1. ordered Mg$_{0.8}$Cd$_{0.2}$Se (Cmc2$_1$), (1 1 0) facet: r2SCAN+rVV10 specific surface energy 0.57 J/m2
2. fergusonite YNbO$_4$: HSE06 computed minimum direct energy gap 5.45 eV, computed E$_{gap}$ with SO coupling 5.28 eV, crystal density 5.56 g/cm^3, signed distance to the hull of all other phases (positive above) -99 meV per atom [expt.: band gap = 4.4 eV (transmittance), band gap = 4.1 eV (powder, absorption edge and luminescence excitation), density = 5.57 g/cm³ (β-fergusonite, calculated from cell)]
3. LaCoN$_3$ (C2/m): r2SCAN+rVV10 volume per atom 15.5 Å³ per atom
4. β-Ga$_2$O$_3$, interstitial N: the study of a defect in DD-RSH-CAM (with r2SCAN's lattice and size correction) DD-RSH-CAM donor transition level below the conduction band minimum 2.48 eV, DD-RSH-CAM acceptor ionisation energy of the defect, measured from the valence band edge 5.49 eV, min(E$_T$ − E$_V$, E$_C$ − E$_T$) for the deepest defect level in DD-RSH-CAM 2.67 eV
5. Ca$_2$Si$_5$N$_8$ (Cc): r2SCAN+rVV10 computed energy band gap 3.73 eV [expt.: optical gap = 4.44 eV (monoclinic)]
6. CuIrO$_4$ (Cmmm): r2SCAN mass loss as O$_2$ in the first decomposition step 1.7 %
7. Be$_{15}$VO$_{16}$ (P1), (1 2 1) facet: r2SCAN specific surface energy 1.25 J/m2
8. Sc$_2$Fe$_3$Ir (R$\bar{3}$m): r2SCAN, at 300 K with vibrations r2SCAN volume at 300 K including vibrational effects 15.41 Å³ per atom
9. Cs3Hg4 (Immm): r2SCAN+rVV10 net spin moment 0.00 Bohr magnetons per atom
10. Sr$_7$Mg$_{16}$PtP$_{16}$ (Cm): PBEsol modulus of elasticity in shear 35 GPa, modulus of elasticity in tension 87 GPa
11. Ti2TcSi6 (C222): r2SCAN volume per atom 13.5 Å³ per atom
12. YMnTeO$_6$ (C2/c): r2SCAN+U net spin moment 0.00 Bohr magnetons per atom
13. Nd2NiMnO6 (P21/c), neutral Mn vacancy, Mn-rich: r2SCAN+U E$_f$ 8.60 eV
14. Ba$_8$ZrTi$_7$O$_{24}$ (I4mm), neutral O vacancy: r2SCAN (remark: unsure) vacancy-induced Δμ$_{tot}$ 0.00 μB
15. Y$_2$PbO (P4/nmm), (0 0 1) facet: r2SCAN specific surface energy 0.59 J/m2
16. KLuZnSe$_3$ (Cmcm): r2SCAN volume per atom 26.8 Å³ per atom
17. ScInSn (I4$_1$/amd): r2SCAN net spin moment 0.00 Bohr magnetons per atom
18. Li$_2$ZnGeO$_4$ (Pc), (0 1 1) facet: r2SCAN+rVV10 (remark: may be polar) specific surface energy 1.12 J/m2
19. BaZn$_{12}$ (I4/mmm), (1 1 0) facet: r2SCAN (remark: on the BaZn2 side of (110), O nearest to Ba, H to Zn) ΔE‡_diss(H$_2$O*, r²SCAN) 0.70 eV, r²SCAN transition state energy for dissociative chemisorption of H$_2$O -0.059 eV
20. CdI2-type SiS$_2$: HSE06 computed energy band gap 2.18 eV
21. Cu$_3$VO$_6$ (Cmc2$_1$): r2SCAN+U crystal density 4.49 g/cm^3, signed distance to the hull of all other phases (positive above) 64 meV per atom
22. BaAuGa (P2$_1$3): r2SCAN+rVV10 K$_0$ 55 GPa
23. ordered W$_{0.5}$Mo$_{0.5}$ (Cmmm), (2 0 1) facet: PBEsol specific surface energy 3.79 J/m2
24. 1T-TaS$_2$ (P$\bar{3}$m1): rev-vdW-DF2 E$_{form}$ -1.11 eV per atom [expt.: TaS2 (phase not stated): formation enthalpy = -84.6 kcal/mol (298 K)]